Calculated properties

r²SCAN+rVV10 run on NaSb [P21/c] finished: energy of formation = -0.44 eV/atom; vs expt.: formation enthalpy -64 kJ/mol, or -0.33 eV/atom (298 K, thermochemical tables)
DFT (r2SCAN) run on CuInS2 [Pnma] finished: energy of formation = -0.57 eV/atom; vs expt.: CuInS2 (I-42d): formation enthalpy -222 kJ/mol (give or take 0.034, from 902 to 1,110 K, by Knudsen-cell mass spectrometry)
DFT (r2SCAN) run on Ni-Zn-In compound Ni₄ZnIn [C2/m] finished: electrons per atom (filled shells, Ni 3d) = 9.0, band centre from the Fermi level (filled shells, Ni 3d) = -1.58 eV, electrons per atom (filled shells, Zn 3d) = 9.9, band centre from the Fermi level (filled shells, Zn 3d) = -7.46 eV, electrons per atom (filled shells, In 5s) = 1.3, band centre from the Fermi level (filled shells, In 5s) = -6.90 eV
r²SCAN+U run on FMnO₄P [P1̄] finished: net moment = 0.43 μB/atom
r²SCAN+rVV10 run on La-Y-Bi compound LaY₂Bi₂ [P4/mbm] finished: states at Fermi level with spin-orbit coupling = 0.39 per eV per atom
r²SCAN shifted to the HSE06 gap run on CsAmMo2O8 [Pccm] finished: onset of direct absorption at 1 per μm = 3.40 eV, calculated onset above band gap = 0.05 eV, onset of direct absorption at 10 per μm = 5.00 eV, direct absorption at 589 nm = 0.00 per μm, efficiency of an ideal solar cell 0.5 μm thick by direct absorption = 1.0 %
DFT (r2SCAN) run on Ta-Mo-Co compound TaMoCo₆ [P6̄m2] finished: elastic constant (C11) = 382 GPa, elastic constant (C12) = 175 GPa, elastic constant (C13) = 111 GPa, elastic constant (C33) = 423 GPa, elastic constant (C44) = 97.3 GPa
DFT (r2SCAN) run on LaCeBe26 [F432] finished: nearest neighbours (Be–Be) = 2.16 Å, nearest neighbours (Ce–Be) = 3.04 Å, nearest neighbours (La–Be) = 3.07 Å
hybrid DFT (HSE06) run on C₂H₂N₄O₁₂ [P2₁/c] finished: calculated band gap = 5.89 eV
GW (G0W0@HSE06) run on strontium magnesium silicide (SrMgSi) [Pnma] finished: calculated least direct gap = 0.51 eV, quasiparticle weight at valence top = 0.75, quasiparticle weight at conduction bottom = 0.76, calculated band gap with spin-orbit coupling = 0.50 eV, calculated least direct gap with spin-orbit coupling = 0.50 eV
DFT (r2SCAN) run on Tm-Pd-In compound Tm₅Pd₂In₄ [Pbam] finished: electrons per atom (filled shells, In 5p) = 2.3, band centre from the Fermi level (filled shells, In 5p) = -2.37 eV
r²SCAN+rVV10 run on thallium strontium cadmium chloride (Tl₂SrCdCl₆) [R3̄] finished: volume = 29.6 Å³/atom
DFT (r2SCAN) run on C₆CoN₆Y [P6₃/mmc] finished: electrons per atom (filled shells, Y 4d) = 1.2, band centre from the valence band top (filled shells, Y 4d) = -3.36 eV, electrons per atom (filled shells, Co 3d) = 7.6, band centre from the valence band top (filled shells, Co 3d) = -1.65 eV, electrons per atom (filled shells, C 2p) = 2.4, band centre from the valence band top (filled shells, C 2p) = -2.74 eV
DFT (r2SCAN) run on Nb-V-Mo compound Nb₂V₅Mo₅ [C2/m] finished: elastic constant (C46) = 15.4 GPa
DFT (r2SCAN) run on B₂C₅Dy₅ [P4/ncc] finished: nearest neighbours (B–C) = 1.46 Å, nearest neighbours (Dy–C) = 2.41 Å
DFT (r2SCAN) run on Y-Pt-Cu compound Y₃Pt₇Cu₂ [R3̄m] finished: bulk modulus = 176 GPa
DFT (r2SCAN) run on Sr6CdZr(BO3)6 [R-3] finished: mean Bader basin volume (Sr) = 16.6 Å³, mean Bader basin volume (Cd) = 14.5 Å³, mean Bader basin volume (Zr) = 9.7 Å³, mean Bader basin volume (B) = 1.5 Å³, mean Bader basin volume (O) = 15.0 Å³
DFT (r2SCAN) run on Eu-Pd-Tl compound EuPdTl₂ [Cmcm] finished: bulk modulus = 54 GPa
r²SCAN+U run on Ca2TaVO6 [P21/c] finished: quadrupole coupling size (Ta) = 815 MHz, highest NQR line (Ta) = 166 MHz, field gradient Vzz (V) = -8.98 ×10²¹ V/m², field gradient's asymmetry (V) = 0.18, quadrupole coupling size (V) = 11.3 MHz, highest NQR line (V) = 2.41 MHz
DFT (r2SCAN) run on calcium manganese germanide (CaMnGe₂) [P2₁/m] finished: volume = 20.3 Å³/atom
r²SCAN+rVV10 run on beta-Pb3(PO4)2 [R-3m] finished: shear modulus = 14.9 GPa, Young's modulus = 42.3 GPa, Poisson ratio = 0.42, density = 7.78 g/cm³, hydrostatic bulk modulus = 83.2 GPa, universal anisotropy index = 11; vs expt.: bulk modulus 43.93 GPa (trigonal high-pressure phase, 298 K, fit to data at 1.8-6 GPa, extrapolated to zero pressure, compression); Pb3(PO4)2 (low-temperature monoclinic, C2/c): density 7.38 g/cm³ (single crystal, directly measured density)
DFT (r2SCAN) run on Ca-Pd-Ga compound Ca₂PdGa₃ [Fmmm] finished: volume = 21.1 Å³/atom
DFT (r2SCAN) run on Ni6GaAl5 [Cmmm] finished: wavelength (dip in reflectance) = 620 nm, reflectance (dip in reflectance) = 30 %
r²SCAN+rVV10 run on lanthanum bismuth selenide (LaBiSe₃) [P2₁/m] finished: mean electron mass = 0.55 m_e
DFT (r2SCAN) run on Ag-Ga-Sn compound Ag₅Ga₂Sn₂ [P1̄] finished: colour CIELAB (L*) = 88, colour CIELAB (a*) = 0.00, colour CIELAB (b*) = 1, colour CIELAB (C*) = 1
r²SCAN+rVV10 run on rubidium copper plutonium chloride (RbCuPuCl₅) [C2/c] finished: net moment = 0.62 μB/atom
DFT (r2SCAN) run on Hf-Ti compound HfTi₂ [P6̄2m] finished: permittivity at 633 nm (ε1) = 0.57, permittivity at 633 nm (ε2) = 28
r²SCAN+rVV10 run on lanthanum tin selenide (La₂SnSe₅) [Pbam] finished: field gradient Vzz (La) = 5.44 ×10²¹ V/m², field gradient's asymmetry (La) = 0.45, quadrupole coupling size (La) = 27.1 MHz, highest NQR line (La) = 5.69 MHz, field gradient Vzz (Sn) = 2.39 ×10²¹ V/m², field gradient's asymmetry (Sn) = 0.40
DFT (r2SCAN) run on niobium platinum carbide (Nb₃PtC) [Cmcm] finished: nearest neighbours (Nb–C) = 2.17 Å, nearest neighbours (Nb–Pt) = 2.75 Å
DFT (r2SCAN) run on Y-Ag-Al compound Y₆AgAl₅ [Cmmm] finished: mean Bader charge (Y) = 1.41 e, mean Bader charge (Ag) = -1.32 e, mean Bader charge (Al) = -1.42 e
DFT (r2SCAN) run on Sc-Pd-Ga compound Sc₃Pd₄Ga₂ [C2/m] finished: wavelength (dip in reflectance) = 510 nm, reflectance (dip in reflectance) = 38 %
DFT (r2SCAN) run on CaIn4Ga2 [Cmmm] finished: interband ε2 (0.5 eV) = 110, interband ε2 (0.75 eV) = 98, interband ε2 (1 eV) = 63, interband ε2 (1.25 eV) = 43, interband ε2 (1.5 eV) = 38, interband ε2 (2 eV) = 27